First-principles data

InMgF<sub>3</sub> (space group #221) | hybrid DFT (HSE06) | calculated lowest direct bandgap: 4.05 eV
TmPtSb (space group F-43m) | hybrid DFT (HSE06) (remark: 4f levels left out) | calculated lowest direct bandgap: 0.67 eV
PtTl<sub>2</sub>Cl<sub>4</sub> (space group #123) | hybrid DFT (HSE06) | calculated lowest direct bandgap: 3.27 eV
Li2TiO3 (space group C2/m) | hybrid DFT (HSE06) | calculated lowest direct bandgap: 4.87 eV | crystal density: 3.47 g/cm3; vs observed: Li2TiO3 (C2/c): density = 3.42 g/cm³
Li<sub>5</sub>OCl<sub>3</sub> (space group #123) | hybrid DFT (HSE06) | calculated lowest direct bandgap: 6.86 eV
AlZn<sub>2</sub>CuSe<sub>4</sub> (space group #82) | hybrid DFT (HSE06) | calculated lowest direct bandgap: 2.25 eV
FeCoCs<sub>3</sub>O<sub>5</sub> (space group #63) | r2SCAN+U | calculated lowest direct bandgap: 1.74 eV
CdPoO<sub>3</sub> (space group #9) | hybrid DFT (HSE06) | calculated lowest direct bandgap: 3.77 eV
Bi<sub>2</sub>Ge<sub>2</sub>Te<sub>5</sub> (space group #156) | hybrid DFT (HSE06) | calculated lowest direct bandgap: 0.53 eV
cubic potassium manganese fluoride | hybrid DFT (HSE06) | calculated lowest direct bandgap: 5.20 eV
ZrAgF<sub>6</sub> (space group #2) | hybrid DFT (HSE06) | calculated lowest direct bandgap: 2.96 eV
cubic K2SiF6 (space group Fm-3m) | hybrid DFT (HSE06) | calculated lowest direct bandgap: 9.59 eV | crystal density: 2.66 g/cm3 | signed distance to the hull of all other phases (positive above): -64 meV/atom; vs observed: optical gap = 9.6 eV (powder, 7.3 K, exciton peak in synchrotron VUV luminescence excitation spectrum), density = 2.665 g/cm³ (hieratite)